1. ordered Sn0.5Ge0.5O2 (001) (P2_1/c), 9.8 Å thin film: PBE+D3(BJ) ionization potential 7.51 eV
2. Ga2AlN3 (Imm2), neutral Ga vacancy, 30-atom cell, from the pure elements: DFT-PBEsol formation energy 7.58 eV
3. PbO (Pmn21), sheet, 1 layer: rev-vdW-DF2 formation energy -1.17 eV/atom
4. vanadium disulfide (P-3m1), two-dimensional structure, 2L: r2SCAN+rVV10 calculated band gap 0.00 eV
5. D019 WCo3 (P63/mmc), (0001) surface, 6.1 Å film: AM05 density of states within about 0.2 eV of the Fermi level 1.100 states/eV per atom, spin polarisation near the Fermi level -56.23 %, largest spin moment on one atom 0.717 μB
6. Y2Sc2AlN5 (Cm), lead-on-scandium substitution (site 1 of 2), Pb doping level: 25%: DFT (r2SCAN) calculated widest gap near the Fermi level 0.512 eV, calculated gap between filled and empty levels 0.191 eV
7. Hf3TaSe7Te (P3m1), neutral native tantalum interstitial, 36 atoms per supercell, pure elements as reference: PET-OMAD-S (machine-learned potential) (remark: doubtful: it includes the strain energy of another functional's geometry) formation energy 1.16 eV
8. In6Ga6P9Sb2As (Pm): PBE+D3(BJ) (remark: doubtful: it includes the strain energy of another functional's geometry) energy of mixing from In2Ga2P3As and In2Ga2P3Sb in the Pmm2 structure 2.339 meV/atom
9. B3N2P (Cm): DFT-PBE lattice constant a 13.90 Å, lattice constant b 2.678 Å, lattice constant c 3.368 Å, density 2.477 g/cm³, mean distance to the nearest neighbour 1.507 Å, β of the conventional cell 102.1 °
10. Ga4Lu3InO12 (R3): DFT-PBEsol calculated band gap 2.55 eV
11. ordered Sn0.5Ge0.5Te (Cm): DFT-PBEsol volume 28.6 Å³/atom
12. ordered Mg0.5Zn0.5Se (11-20) (R3m), 12.2 Å thin film: WC calculated smallest direct gap 2.069 eV
13. iron monoaluminide (110) (Pm-3m), 4.1 Å thin film: DFT-PBE mean distance to the nearest neighbour 2.562 Å, distance between the film's outermost nuclei 2.791 Å, shortest distance between two atoms 2.559 Å
14. Ta3ZrNb2Sn2 (Pmm2): DFT-PBE volume 19.6 Å³/atom
15. alpha-titanium (0001) (P6_3/mmc), 20.4 Å thin film: DFT-PBE work function 4.49 eV [measured: work function 4.45 eV (hcp, (0001) face)]
16. Hf3C2N (100) (C2/m), 6.8 Å thin film: r2SCAN+rVV10 work function 2.96 eV
17. theta-tantalum nitride (11-20), 7.3 Å thin film: PET-MAD-S 1.6 (machine-learned potential) surface energy 3.33 J/m2
18. ordered BaHf0.5Zr0.5O3 (P4/mmm), neutral fluorine interstitial defect, 30-atom simulation cell: DFT (r2SCAN) net spin moment of the cell 1 μB, largest spin moment on one atom 0.625 μB
19. Nb2TiMoS8 (Pm): PET-MAD-S 1.6 (machine-learned potential) (remark: doubtful: the cell and its end members may not have kept one structure) energy of mixing from NbTiS4 and NbMoS4 in the Pmn21 structure 13.93 meV/atom
20. SnSeS (110) (Imma), 13.3 Å thin film: DFT-PBEsol calculated smallest direct gap 0.425 eV
21. Si2CGe (R3m): DFT-PBE (remark: doubtful: it includes the strain energy of another functional's geometry) formation energy 0.38 eV/atom
22. indium monosulfide, two-dimensional structure: hybrid DFT (HSE06) electron affinity 4.18 eV
23. ordered Si0.5Ge0.5 (Amm2), neutral germanium vacancy (next to 2 Ge and 2 Si), -1.2% biaxial strain in the (100) plane (cubic {110}), 32-atom supercell: DFT-PBE calculated gap between filled and empty levels 0.000 eV
24. LaRuSi3 (100) (I4mm), 8.5 Å thin film: rev-vdW-DF2 calculated band gap 0.00 eV [measured: bulk LaRuSi3 (I4mm): band gap 0 eV (a metal, no gap)]